DFT results

| Crystal | Symmetry | Case | experiment | Functional | Remark | Result |
|---|---|---|---|---|---|---|
| Al1 As1 In1 Sb1 | #25 | at a pressure of 0.5 GPa | - | DFT (r2SCAN) | - | a-axis lattice constant 4.293 Å; b-axis lattice constant 4.340 Å; unit-cell parameter c 6.117 Å; density ρ 4.932 g cm⁻³; average nearest-neighbor distance 2.582 Å; d_min(Al–first shell) 2.511 Å |
| LiCdInSe3 | Cm | +2.4% biaxial strain in the (001) plane | - | DFT (r2SCAN) | - | average volume per atom 28 Å3/atom |
| ordered Mg0.25Cd0.75S | #215 | - | - | hybrid DFT (HSE06) | doubtful: it includes the strain energy of another functional's geometry | formation energy -0.9 eV atom⁻¹ |
| Cs2TlIrCl6 | Fm-3m | - | - | vdW-DF3-opt2 | without LO-TO splitting | ω_max(Γ) 328 cm^-1 |
| Ni1 Pt3 Sb4 Sc4 | #215 | - | - | DFT-PBEsol | - | bulk elastic modulus 122 GPa |
| ordered Hg0.25Mg0.75Te | #38 | uniaxial strain ε = +2% along [001] | - | DFT (r2SCAN) | doubtful | mean clamped-ion dielectric constant 6.377; n∞ (orientational average) 2.525 |
| Al1 Pd1 Sb1 | #216 | in the unit cell of NiAlSb | - | SevenNet-l3i5 (machine-learned potential) | - | softest optical mode frequency at q = 0 (negative if unstable) 225.4 cm^-1 |
| niobium pentoxide (Nb2O5) | #59 | - | Nb2O5 (phase not stated): band gap = 3.4 eV (approximate) | DD-r²SCANH | - | calculated band gap 4.5 eV |
| Ca2 Ni1 Rh3 | #166 | - | - | vdW-DF-cx | - | mean density of states in a window of roughly ±0.2 eV centred on EF 0.912 states/eV per atom |
| beta-cristobalite SiO2 | I-42d | +1.5% biaxial strain in the (100) plane | unstrained SiO2 (P3221): volume = 13.03 Å³/atom (diffraction) | DFT-PBEsol | - | average volume per atom 16 Å3/atom |
| Ta2Nb7 | C2/m | +1% biaxial strain in the (100) plane | - | hybrid DFT (HSE06) | - | calculated band gap 0.0 eV |
| Pt2Mo-type MoNi2 | #71 | - | - | PBEsol+DMFT | - | largest screened d-shell local moment in the paramagnetic phase 0.086 μB; max. instantaneous d moment 1.776 μB; quasiparticle mass renormalization 1.299 |
| Cs2Pd2CoS4 | Fmmm | - | - | DFT (r2SCAN) | - | hole conductivity effective mass (directional harmonic mean) 2.865 m₀; largest local spin magnetic moment μ_spin 1.092 μB |
| C1 Si1 Zr2 | #26 | - | - | r²SCAN+D3(BJ) | - | average volume per atom 14 Å3/atom |
| Be1 Hg1 S2 | #115 | under uniaxial strain of -2.25% in the [001] direction, other dimensions fixed | - | DD-RSH-CAM | - | calculated Eg (direct) 2.413 eV |
| Rh1 V1 | #10 | - | - | DFT-PBEsol | without LO-TO splitting | ω_max(Γ) 296 cm^-1 |